formula	space group	system	method	result	expt.
YSc2GaN4	P4mm	-	DFT (PBE)	density 5.168 g/cm³; mean distance to the nearest neighbour 2.153 Å; lattice constant a 3.228 Å; lattice constant c 9.392 Å; mean distance from the Ga site to its 5 nearest neighbours 2.234 Å	-
BaZrS2F2	P4mm	-	DFT (PBEsol)	density 5.288 g/cm³; mean distance to the nearest neighbour 2.511 Å; lattice constant a 3.761 Å; lattice constant c 7.340 Å; mean distance from the Ba site to its 9 nearest neighbours 2.911 Å	-
Sn3SiGe4	P-43m	+0.8% equibiaxial strain in (001)	DFT (PBE)	density 5.009 g/cm³; mean distance to the nearest neighbour 2.564 Å; shortest distance from Si to its first shell of neighbours 2.496 Å; longest distance from Si to its first shell of neighbours 2.496 Å; strain normal to the (001) plane -0.670 %	-
β-mercuric sulfide	F-43m	-	DFT (PBEsol)	density 7.625 g/cm³; mean distance to the nearest neighbour 2.543 Å; lattice constant a 5.874 Å; mean distance from the Hg site to its 4 nearest neighbours 2.543 Å	density 7730 kg/m³ (β, 298 K), a = 5.841 Å (295 K)
CuFeSbAs	P3m1	-	DFT (PBEsol)	density 8.173 g/cm³; mean distance to the nearest neighbour 2.433 Å; lattice constant a 3.799 Å; lattice constant c 5.138 Å; mean distance from the Fe site to its 8 nearest neighbours 2.491 Å	-
Ta3HfC4	Pm-3m	-	DFT (PBEsol)	density 14.26 g/cm³; mean distance to the nearest neighbour 2.237 Å; lattice constant a 4.475 Å; mean distance from the Hf site to its 6 nearest neighbours 2.237 Å	-
PtPdTi2Si4	Pm	-	DFT (PBEsol)	density 6.979 g/cm³; mean distance to the nearest neighbour 2.457 Å; lattice constant a 5.419 Å; lattice constant b 3.726 Å; lattice constant c 6.006 Å; β of the conventional cell 90.84 °	-
Co3PO4F3	R3	-	DFT (PBE)	density 3.329 g/cm³; mean distance to the nearest neighbour 1.772 Å; lattice constant a 11.92 Å; lattice constant c 4.000 Å; mean distance from the Co site to its 4 nearest neighbours 2.030 Å	-
rock-salt BaO	Fm-3m	-	r2SCAN meta-GGA	density 5.890 g/cm³; mean distance to the nearest neighbour 2.785 Å; lattice constant a 5.571 Å; mean distance from the O site to its 6 nearest neighbours 2.785 Å	density 5.992 g/cm³, a = 5.523 Å (face-centred cubic)
GaIn2Sb3	Imm2	-	DFT (PBEsol)	density 5.660 g/cm³; mean distance to the nearest neighbour 2.708 Å; lattice constant a 4.512 Å; lattice constant b 13.54 Å; lattice constant c 6.385 Å; mean distance from the Sb site to its 4 nearest neighbours 2.766 Å	-
Cd2SSe	C2	-	r2SCAN meta-GGA	density 5.139 g/cm³; mean distance to the nearest neighbour 2.578 Å; lattice constant a 8.503 Å; lattice constant b 24.01 Å; lattice constant c 6.013 Å; β of the conventional cell 135.0 °	-
Sc2InN3	P-3m1	-	DFT (PBE)	density 5.703 g/cm³; mean distance to the nearest neighbour 2.270 Å; lattice constant a 3.250 Å; lattice constant c 7.857 Å; mean distance from the In site to its 6 nearest neighbours 2.333 Å	-
AlInS3	P63/mmc	-	DFT-LDA	density 3.950 g/cm³; mean distance to the nearest neighbour 2.399 Å; lattice constant a 3.909 Å; lattice constant c 15.12 Å; mean distance from the S site to its first shell of neighbours 2.492 Å	-
SnGe2O3	P4/mmm	-	r2SCAN meta-GGA	density 6.267 g/cm³; mean distance to the nearest neighbour 2.148 Å; lattice constant a 3.020 Å; lattice constant c 18.13 Å; mean distance from the O site to its 6 nearest neighbours 2.408 Å	-
Ge2O3	P21/c	-	r2SCAN meta-GGA	density 5.860 g/cm³; mean distance to the nearest neighbour 1.900 Å; lattice constant a 6.866 Å; lattice constant b 4.901 Å; lattice constant c 7.135 Å; β of the conventional cell 114.1 °	-
Ti2SrSnO6	Amm2	-	DFT (PBE)	density 4.770 g/cm³; mean distance to the nearest neighbour 1.976 Å; lattice constant a 3.796 Å; lattice constant b 7.594 Å; lattice constant c 9.614 Å; mean distance from the Sn site to its 12 nearest neighbours 2.915 Å	-